Computed values

r2SCAN gives hexagonal Ta3In2C2(0001) surface in P6_3/mmc, #194 a work function of 4.17 eV.

r2SCAN predicts that V_S (q = 0) in bismuthinite (Bi2S3) in Pnma, #62 has a M_tot(with vacancy) − M_tot(pristine) of 0.00 μB.

r2SCAN gives Cs4Li4Cu2Ga2Se5S3 in C2 a volume of 25.1 Å³ per atom.

r²SCAN+rVV10 predicts that orthorhombic Al3AsS3 in Cmc2_1, #36 has a volume of 22.1 Å³ per atom.

r²SCAN+rVV10 gives monoclinic Li2TeO4 in P2_1/c, #14 a volume of 10.3 Å³ per atom. In experiments on Li2TeO4 (P4122), the volume is 10.82 Å³/atom (diffraction).

r2SCAN predicts that hexagonal Ba2Ir3O9 in P-62c, #190 has a calculated smallest direct band-gap energy Eg,dir of 0.17 eV.

r²SCAN+rVV10 gives monoclinic CaHg2Cd2O4(OH)F in C2/m, #12 a heat of formation of -1.53 eV atom⁻¹.

RPBE predicts that tetragonal LaNiAsO(110) surface in P4/nmm, #129 (remark: on (110), nearest to Ni) has a dissociative adsorption barrier of gas-phase H2 (RPBE) of 0.53 eV, a RPBE transition-state energy for H2 dissociation of 0.53 eV and a DFT-RPBE energy of side-by-side H2 dissociation products of 0.24 eV.

r2SCAN predicts that tetragonal ScPd7 in I4/mmm, #139 has an incompressibility of 171 GPa.

r2SCAN predicts that tetragonal Y5CSe4 in I4/m, #87 has a modulus of elasticity in shear of 50 GPa and a modulus of elasticity in tension of 125 GPa.

r2SCAN predicts that Cu2ZnSiSe4 in Pc has a volume of 21.1 Å³ per atom.

r2SCAN gives rhombohedral Sr4O3F2 in R-3m, #166 a modulus of elasticity in shear of 46 GPa and a modulus of elasticity in tension of 116 GPa.

r2SCAN gives monoclinic Ti2W3N5 in Cm, #8 an incompressibility of 362 GPa.

r2SCAN gives cubic TaMnCu6(211) surface in Fm-3m, #225 a surface energy per unit area of 1.67 J m-2.

r2SCAN gives CsCaAu2As2 in P-3m1 a density ρ of 7.24 g/cm^3, an energy relative to competing phases of 58 meV per atom, an E_coh of 3.30 eV atom⁻¹ and a D(EF) of 0.29 per eV per atom.

HSE06, as a correction to r²SCAN+rVV10 gives monoclinic ZnPd(BO3)2(100) surface in P2_1/c, #14 an IP_HSE06 of 8.57 eV and an electron affinity χ of the lowest-energy surface calculated with HSE06 of 6.36 eV.

r2SCAN gives Ba2CaMoO6 in Fm-3m a volume of 14.8 Å³ per atom. In experiments on it, the volume is 14.71 Å³/atom (diffraction).

r2SCAN gives LiNd4AlO8 in Cmmm (remark: 4f moments left out) a net spin moment of 0.00 μB per atom.

r2SCAN predicts that cubic BaLaAlTiO6 in F-43m, #216 has a calculated bandgap energy of 3.26 eV.

r²SCANh predicts that triclinic Ti8Si16O47Se in P1, #1 has a calculated Eg (with SOC) of 2.86 eV, a density ρ of 3.26 g/cm^3 and an energy relative to competing phases of 54 meV per atom.

HSE06 predicts that orthorhombic AlTi3O8 in Pmmn, #59 (remark: the magnetic order is undecided) has a maximum atomic magnetic moment μ_max of 0.69 μB, a magnetisation μ0M of 0.09 T and an energy of the lowest non-ferromagnetic order relative to the ferromagnetic state of 0.0 meV per magnetic atom.

r2SCAN predicts that monoclinic Ba2Gd3Bi3TeO13 in C2/m, #12 (remark: with most of the surface rearranged) has a weighted surface energy of the Wulff shape of 0.24 J m-2, an area fraction of the dominant facet family in the Wulff shape of 51 %, a flatness of the equilibrium crystal shape of 1.67, an elongation of the equilibrium crystal habit of 2.35, a Wadell sphericity of the Wulff polyhedron of 0.73 and a formation energy of a 5 nm nanoparticle of -2.343 eV atom⁻¹.

r2SCAN predicts that tetragonal LiLa3Ta2O8F4 in I4_1/a, #88 has a density ρ of 6.48 g/cm^3, an energy relative to competing phases of 31 meV per atom and an E_coh of 6.76 eV atom⁻¹.

r2SCAN gives tetragonal Nb4VBi2 in I4/mmm, #139 a modulus of elasticity in shear of 21 GPa and a modulus of elasticity in tension of 55 GPa.